{"compound": "orthorhombic NbMo", "space_group": "Cmm2", "method": "LAK", "ΔE_f [eV/atom]": -0.06}
{"compound": "Mg2Sn3O5", "space_group": "R3m", "method": "DFT-PBEsol", "crystal density [g cm⁻³]": 5.250, "nearest-neighbor distance averaged over all atoms [Å]": 2.094, "unit cell dimension a [Å]": 3.293, "unit-cell edge length c [Å]": 48.98, "average nearest-neighbor distance at the 4-coordinate Sn site [Å]": 2.325}
{"compound": "trigonal CoNiCu", "space_group": "P3m1", "system": "biaxial ε_∥ = +1.5%, (10-10) plane", "method": "DFT (LDA)", "volume [Å³ per atom]": 10.5}
{"compound": "WReS3Se", "space_group": "P3m1", "method": "DFT (LDA)", "electronic density of states near the Fermi level (within about 0.2 eV) [states/eV per atom]": 0.534, "spin polarisation near the Fermi level [%]": 6.09, "maximum local spin moment [μ_B]": 0.317}
{"compound": "monoclinic NbSi3C2Ge2", "space_group": "Cm", "method": "GFN1-xTB (tight binding)", "incompressibility [GPa]": 94}
{"compound": "monoclinic Pt3PdGe2Si2", "space_group": "Pm", "system": "biaxial ε_∥ = +1.5%, (010) plane", "method": "DFT-r2SCAN", "electronic density of states near the Fermi level (within about 0.2 eV) [states/eV per atom]": 0.258, "ΔE vs. the undeformed cell [meV/atom]": 4.955, "mean biaxial stress (tension positive) [GPa]": 3.210}
{"compound": "trigonal WSSe", "space_group": "P-3m1", "system": "uniaxial [11-20] strain of +0.75%", "measured": "WSSe (Janus 2H-type monolayer, P3m1): highest zone-centre phonon 420 cm⁻¹ (monolayer, 298 K, Raman)", "method": "CHGNet 0.3.0+D3(BJ) (machine-learned potential)", "remark": "without LO-TO splitting", "ω_max(Γ) [cm⁻¹]": 385}
{"compound": "tetragonal Pb2SnTiO6", "space_group": "P4/mmm", "method": "DFT-PBEsol", "hole conductivity effective mass (directional harmonic mean) [m₀]": 0.468}
{"compound": "CrFeCN", "space_group": "P3m1", "system": "-2.4% biaxial strain in the (0001) plane", "method": "DFT-r2SCAN", "magnetic moment [Bohr magnetons per atom]": 0.79}
{"compound": "Cu3Au-type La3In", "system": "under biaxial strain of +2% in the (110) plane, other dimensions fixed", "method": "DFT-r2SCAN", "electronic density of states near the Fermi level (within about 0.2 eV) [states/eV per atom]": 1.414, "ΔE vs. the undeformed cell [meV/atom]": 7.248, "mean biaxial stress (tension positive) [GPa]": 1.678}
{"compound": "beta-LaSc3B4O12", "space_group": "R32", "method": "DFT-PBE", "theoretical E_g [eV]": 4.29}
{"compound": "cubic ZrN", "space_group": "Fm-3m", "system": "with the lattice vectors of TiN", "method": "MACE-MPA-0 (machine-learned potential)", "remark": "without LO-TO splitting", "ω_max(Γ) [cm⁻¹]": 621}
{"compound": "orthorhombic SiSn", "space_group": "Pmma", "system": "uniaxial [010] strain of -2%", "method": "DFT (LDA)", "remark": "doubtful: the k-mesh, or the interpolation on it, may be too coarse", "lowest Γ-point phonon frequency excluding acoustic modes (imaginary reported as negative) [cm⁻¹]": -50.92}
{"compound": "L12 Pt3In", "space_group": "Pm-3m", "method": "DFT (LDA)", "electronic density of states near the Fermi level (within about 0.2 eV) [states/eV per atom]": 0.785, "Fermi-surface average of v_F [10⁵ m/s]": 3.802}
{"compound": "trigonal WVSeTe3", "space_group": "P3m1", "system": "with the lattice vectors of WMoSeTe3", "method": "rev-vdW-DF2", "maximum local spin moment [μ_B]": 0.805}
{"compound": "Ta3Nb2VN6", "space_group": "P3", "method": "optB86b-vdW", "electronic density of states near the Fermi level (within about 0.4 eV) [states/eV per atom]": 0.156}
{"compound": "rhombohedral Ga3Al2As4Sb", "space_group": "R3m", "system": "biaxial ε_∥ = -0.8%, (0001) plane", "method": "DFT-PBEsol", "volume [Å³ per atom]": 23.7}
{"compound": "orthorhombic GeBi2SeTe3", "space_group": "Imm2", "method": "SevenNet-0 (machine-learned potential)", "lowest Γ-point phonon frequency excluding acoustic modes (imaginary reported as negative) [cm⁻¹]": -60.86}
{"compound": "orthorhombic SnTiO3", "space_group": "Amm2", "system": "P = 2.5 GPa", "method": "DFT-PBEsol", "unit cell dimension a [Å]": 3.830, "b [Å]": 5.563, "unit-cell edge length c [Å]": 5.701, "crystal density [g cm⁻³]": 5.866, "nearest-neighbor distance averaged over all atoms [Å]": 1.927, "d_max from Sn to its first coordination shell [Å]": 2.477}
{"compound": "Si3Ge5", "space_group": "Pmm2", "system": "+1.5% biaxial strain in the (100) plane", "method": "Tersoff (force field)", "lowest Γ-point phonon frequency excluding acoustic modes (imaginary reported as negative) [cm⁻¹]": 116.5}
{"compound": "rhombohedral AuIn2Sn2Sb", "space_group": "R3m", "system": "biaxial ε_∥ = +1.2%, (0001) plane", "method": "DFT-PBEsol", "volume [Å³ per atom]": 27.2}
{"compound": "orthorhombic TiV2NbO8", "space_group": "Cmmm", "method": "DFT-PBEsol", "magnetic moment [Bohr magnetons per atom]": 0.25}
{"compound": "rhombohedral HfVCSi", "space_group": "R3m", "method": "r2SCAN+D3(BJ)", "electronic density of states near the Fermi level (within about 0.2 eV) [states/eV per atom]": 0.493, "Fermi-surface average of v_F [10⁵ m/s]": 3.676, "spin polarisation near the Fermi level [%]": 8.63, "maximum local spin moment [μ_B]": 0.682}
{"compound": "orthorhombic InAlPAs", "space_group": "Pmm2", "method": "HSE06@PBE", "theoretical minimum direct band gap [eV]": 1.812}
{"compound": "monoclinic Mo4SSeTe6", "space_group": "Pm", "method": "MACE-MPA-0+D3(BJ) (machine-learned potential)", "lowest Γ-point phonon frequency excluding acoustic modes (imaginary reported as negative) [cm⁻¹]": 19.35}
{"compound": "TlFeO2F2", "space_group": "P-1", "method": "PBE+U", "unit cell dimension a [Å]": 3.862, "b [Å]": 6.098, "unit-cell edge length c [Å]": 6.710}
{"compound": "PbSnSSe", "space_group": "Pm", "system": "-3% biaxial strain in the (001) plane, other dimensions held", "method": "GW (G0W0@PBE)", "theoretical minimum direct band gap [eV]": 0.799}
{"compound": "tetragonal Hf4CrSi", "space_group": "P4/mcc", "method": "DFT-PBE", "ΔE_f [eV/atom]": -0.27}
{"compound": "trigonal CdZnO2", "space_group": "P3m1", "system": "biaxial ε_∥ = +0.75%, (10-10) plane", "method": "DFT-PBEsol", "unit-cell edge length c [Å]": 5.679, "crystal density [g cm⁻³]": 6.218, "nearest-neighbor distance averaged over all atoms [Å]": 2.020, "minimum distance from O to its nearest neighbors [Å]": 1.943, "d_max from O to its first coordination shell [Å]": 2.202, "strain perpendicular to the (10-10) plane [%]": -0.998}
{"compound": "rhombohedral La2CdMnO6", "space_group": "R-3", "method": "PBE+U", "maximum local spin moment [μ_B]": 3.100}
{"compound": "InI3", "space_group": "P21/c", "system": "+3% biaxial strain in the (001) plane, other dimensions held", "method": "r2SCAN+D3(BJ)", "nearest-neighbor distance averaged over all atoms [Å]": 2.720, "minimum distance from In to its nearest neighbors [Å]": 2.671, "d_max from In to its first coordination shell [Å]": 2.869}
{"compound": "La2NiZnS6", "space_group": "R-3", "system": "at 2 GPa", "method": "BLYP", "density of states at the Fermi level [states/eV per atom]": 0.385}